{"compound": "MgFeF₆", "space_group": "C2, #5", "method": "r2SCAN+U", "remark": "the magnetic order is undecided", "max. atomic moment [Bohr magnetons]": 3.29, "magnetic polarization J [T]": 0.00, "energetic preference for ferromagnetism over the lowest-lying alternative ordering [meV per magnetic atom]": -1}
{"compound": "Na₂Cu₄S₃", "space_group": "P3̄1m, #162", "method": "r2SCAN+rVV10", "ΔH_f [eV/atom]": -0.50}
{"compound": "CaLuO₂(NO₂)", "space_group": "Cmm2, #35", "method": "HSE06", "net magnetic moment μ [Bohr magnetons per atom]": 0.00}
{"compound": "K2MoCl6", "space_group": "C2/m", "method": "r2SCAN linear response, Monte Carlo", "AFM transition temperature T_N from linear-response J_ij [K]": 25}
{"compound": "(CH₄N₂)(C₂N₂S₄)", "space_group": "P1, #1", "method": "r2SCAN+D4", "volume per atom [Å^3/atom]": 15.5}
{"compound": "Nb2Br7F3", "space_group": "C2", "method": "r2SCAN+rVV10", "net magnetic moment μ [Bohr magnetons per atom]": 0.00}
{"compound": "Co₄Mn₅S₈Cl₂", "space_group": "P4̄m2, #115", "method": "r2SCAN+rVV10", "max. atomic moment [Bohr magnetons]": 4.07, "magnetic polarization J [T]": 0.00, "energetic preference for ferromagnetism over the lowest-lying alternative ordering [meV per magnetic atom]": -192}
{"compound": "CeNb₄Ru₅", "space_group": "P4/m, #83", "method": "PBE", "calculated density [g/cc]": 10.02, "energy relative to competing phases [meV per atom]": 42, "energy of cohesion [eV/atom]": 6.80, "density of states at the Fermi energy [per eV per atom]": 1.32}
{"compound": "K₃VO₄", "space_group": "P2₁3, #198", "method": "r2SCAN", "calculated bandgap energy [eV]": 4.49}
{"compound": "BaPd2As2", "space_group": "P4/mmm", "method": "r2SCAN", "calculated density [g/cc]": 7.45, "energy of cohesion [eV/atom]": 4.05, "density of states at the Fermi energy [per eV per atom]": 0.25}
{"compound": "LiMn2F7", "space_group": "C2/c", "method": "r2SCAN+U", "volume per atom [Å^3/atom]": 11.3}
{"compound": "CaLuAgTe3", "space_group": "R3m", "method": "DD-r2SCANH with spin-orbit coupling", "E_g^dir − E_g (DD-r2SCANH) [eV]": 0.94}
{"compound": "HfZrTi₄", "space_group": "P3m1, #156", "method": "r2SCAN", "remark": "the magnetic order is undecided", "max. atomic moment [Bohr magnetons]": 0.81, "magnetic polarization J [T]": 0.04, "absolute DOS spin polarization at E_F [%]": 7}
{"compound": "CsNaSe", "space_group": "P4/nmm, #129", "method": "HSE06", "volume per atom [Å^3/atom]": 33.8, "observed": "volume 33.56 Å³/atom (diffraction)"}
{"compound": "NaGeH₃", "space_group": "Pnma, #62", "method": "r2SCAN", "calculated density [g/cc]": 2.50, "energy relative to competing phases [meV per atom]": 36, "energy of cohesion [eV/atom]": 2.47}
{"compound": "SrPb₄Te₅", "space_group": "I4/mmm, #139", "method": "r2SCAN+rVV10", "net magnetic moment μ [Bohr magnetons per atom]": 0.00}
{"compound": "Pa₂O₃Cl₄", "space_group": "C2/m, #12", "method": "HSE06", "electronic band gap at the HSE06 level [eV]": 4.18}
{"compound": "cubic CsSnCl₃", "space_group": "Pm3̄m, #221", "method": "PBE", "calculated density [g/cc]": 3.33, "energy relative to competing phases [meV per atom]": 6, "energy of cohesion [eV/atom]": 3.13, "observed": "CsSnCl3 (monoclinic, P21/c): density 3.46 g/cm³ (single crystal, X-ray density)"}
{"compound": "Ra2SrWO6", "space_group": "C2/m", "method": "r2SCAN", "ΔH_f [eV/atom]": -2.94}
{"compound": "BaHg₂CoO₅", "space_group": "I4/mcm, #140", "method": "r2SCAN", "max. atomic moment [Bohr magnetons]": 2.79, "magnetic polarization J [T]": 0.00, "absolute DOS spin polarization at E_F [%]": 0.0, "energetic preference for ferromagnetism over the lowest-lying alternative ordering [meV per magnetic atom]": -42}
{"compound": "CrB₃O₆", "space_group": "Ibam, #72", "method": "PBE", "volume per atom [Å^3/atom]": 8.3}
{"compound": "FeAl₂O₄", "space_group": "I4₁/amd, #141", "method": "r2SCAN+rVV10", "net magnetic moment μ [Bohr magnetons per atom]": 0.00}
{"compound": "Li2PtIrTe4", "space_group": "P-3m1", "method": "r2SCAN", "bulk elastic modulus [GPa]": 47}
{"compound": "SrMn₂Bi₂", "space_group": "I4/mmm, #139", "method": "r2SCAN+rVV10", "max. atomic moment [Bohr magnetons]": 4.22, "magnetic polarization J [T]": 0.00, "energetic preference for ferromagnetism over the lowest-lying alternative ordering [meV per magnetic atom]": -259}
{"compound": "Ba₄NAt₄Cl", "space_group": "I222, #23", "method": "HSE06 under pressure (with r2SCAN+rVV10's cells and pressures)", "HSE06 volume deformation potential of the minimum direct band gap [eV]": 0.47}
{"compound": "CsBa₂Cr₂F₉", "space_group": "C2, #5", "method": "r2SCAN+U", "calculated density [g/cc]": 5.13, "energy relative to competing phases [meV per atom]": 112}
{"compound": "AgBiO₃", "space_group": "R3̄, #148", "method": "r2SCAN", "shear modulus of elasticity [GPa]": 11, "E-modulus [GPa]": 33}
{"compound": "Rb₆AlSb₃", "space_group": "P2₁/m, #11", "method": "r2SCAN+rVV10", "frequency of the softest optical mode at the Brillouin-zone center [cm⁻¹]": 27, "wavenumber of the highest vibrational mode at the Brillouin zone center with TO–LO splitting [cm⁻¹]": 339}
{"compound": "SrEuMgNbO₆", "space_group": "Cm, #8", "method": "r2SCAN", "volume per atom [Å^3/atom]": 12.4}
{"compound": "MnSeO₄", "space_group": "Cmcm, #63", "method": "r2SCAN+U+rVV10", "calculated smallest direct gap [eV]": 2.72}
{"compound": "C₂F", "space_group": "P3̄m1, #164", "method": "r2SCAN+rVV10", "calculated density [g/cc]": 3.33, "energy relative to competing phases [meV per atom]": 222, "energy of cohesion [eV/atom]": 6.06}
{"compound": "KMnCrF₆", "space_group": "F4̄3m, #216", "method": "PBE", "ΔH_f [eV/atom]": -2.63}